Simulation summary

FrNa2AsS4(1 0 0) slab in I-42m, film thickness 14.4 Å by r²SCAN → calculated minimum direct band gap 2.305 eV
Fr2HCl in R-3m by HSEsol → calculated minimum direct band gap 3.827 eV
SnGeO3 in P21/c, sheet, 1 layer by r2SCAN+rVV10 → calculated minimum direct band gap 2.792 eV
ZrSe2 in R-3m, ultrathin sheet, 1L nanosheet by N12-SX → calculated minimum direct band gap 2.010 eV [measured: bulk ZrSe2 (P-3m1): smallest direct gap = 1.61 eV]
Rb2SnZn2Te4(0 1 0) slab in C2/m, film thickness 6.7 Å by r²SCAN → calculated minimum direct band gap 1.393 eV
Rb4BeP2, (11-20) film, about 9 Å thick (on the ordered crystal's own axes), with Cd for the outermost Be by HSE → calculated minimum direct band gap 0.831 eV
WTiO4(0 0 1) slab in P21, film thickness 5.1 Å by r²SCAN → calculated minimum direct band gap 0.631 eV
Ca3InN3(0 0 1) slab in Cmcm, film thickness 10.0 Å by HSE → calculated minimum direct band gap 1.124 eV